Calculated properties

Within r2SCAN, InCuPbS$_3$ [Ama2] is found to have a volume per atom of 21.0 Å3/atom. Within r2SCAN, Cu$_3$BiS$_4$ [I-42m] is found to have a volume per atom of 20.2 Å3/atom. Within HSE06+D3, C$_{18}$H$_{16}$Cl$_2$N$_4$Pd [P-1] is found to have a volume per atom of 10.6 Å3/atom. In the lab, it shows a volume of 10.46 Å³/atom (100 K, diffraction). Within r2SCAN, Mn4AlC2As [P-6m2] (no spin) is found to have a volume per atom of 10.7 Å3/atom. Within PBEsol, TiNb$_3$W$_3$Al [R3] (uniaxial strain ∥ [11-20]: +0.75%) is found to have a volume per atom of 16.3 Å3/atom. Within r2SCAN, Mn$_6$FeInO$_2$ [Fm-3m] (under biaxial strain of -3.6% in the (001) plane) is found to have a volume per atom of 13.2 Å3/atom. NiV2O6 [Cmmm] was studied in SevenNet-0 (machine-learned potential), where its volume per atom equals 10.3 Å3/atom. In experiments on NiV2O6 (P-1), the volume is 10.88 Å³/atom (diffraction). Within r2SCAN, SrPtBr$_6$ [R-3] is found to have a volume per atom of 31.0 Å3/atom.